DFT results

| compound | symmetry | system | functional | remark | result | observed |
|---|---|---|---|---|---|---|
| Al3Zr7N11 | P31m | wavelength: 555, thickness: 200 | r2SCAN | - | plasma energy (minimum over polarisation directions) 0.02 eV; median-to-maximum ratio of the plasma frequencies along the three principal axes 1; reflectivity at 555 nm 23 %; quasi-static Q_LSPR (−ε1/ε2) at 555 nm 0.03; L* colour parameter 58; a* 24 | - |
| hexagonal ZnAl5 | P63/mmc | - | r2SCAN | - | density ρ 3.53 g/cm³; ΔE vs. competing phases 11 meV/atom; atomisation energy per atom 3.23 eV atom⁻¹; DOS at the Fermi level 0.28 per eV per atom | - |
| CaSc2Hf3Pt4Sn3Bi2Te | P-4m2 | - | HSE06 | - | calculated band gap Eg 0.0 eV | - |
| rhombohedral lanthanum tungsten nitride | - | (01-12) slab | r2SCAN | may be polar | E_surf 1.7 J/m^2 | - |
| NiCu11Al8 | R-3m | - | r2SCAN | - | hyperbolic window width ΔE 0.00 eV; chroma C* 1; L* colour parameter 81; a* -1; colour coordinate b* 0.0; plasma energy (minimum over polarisation directions) 6.58 eV | - |
| orthorhombic LiNbO3 (lithium niobate) | Pca21 | - | r2SCAN | - | cell volume per atom 11 Å³ per atom | LiNbO3 (R3c): volume 10.62 Å³/atom (300 K, diffraction) |
| trigonal ordered Hf0.25Zr0.75N | P3m1 | - | r2SCAN | - | modulus of rigidity 163 GPa; modulus of elasticity in tension 403 GPa | - |
| triclinic PbBi6O12 | P-1 | - | Slack's formula on r2SCAN's elastic constants | - | lattice thermal conductivity at 300 K from the Slack model 1.0 W/(m K) | - |
| orthorhombic Cr3BeSiB4 | Imm2 | - | r2SCAN | - | calculated band gap Eg 0.0 eV | - |
| rhombohedral InGeSe | R-3m | - | TASK | - | calculated min. direct gap minus Eg (TASK mGGA) 0.00 eV | - |
| monoclinic ordered In1.5Al0.5Ge0.5Si0.5As2 | Cm | - | r2SCAN+rVV10 | - | density ρ 5.05 g/cm³; ΔE vs. competing phases 48 meV/atom; atomisation energy per atom 3.57 eV atom⁻¹ | - |
| hexagonal CoTe (cobalt(II) telluride) | P63/mmc | - | r2SCAN, quasi-harmonic to first order | - | αV/3 at 300 K (r2SCAN) 17.4 ppm/°C; mean linear CTE (300–1000 K, r2SCAN) 18.0 ppm/°C; mode-averaged Grüneisen parameter at 300 K calculated with the r²SCAN functional 1.90; constant-volume thermal pressure coefficient at 300 K from the r2SCAN functional 4.09 MPa/K | - |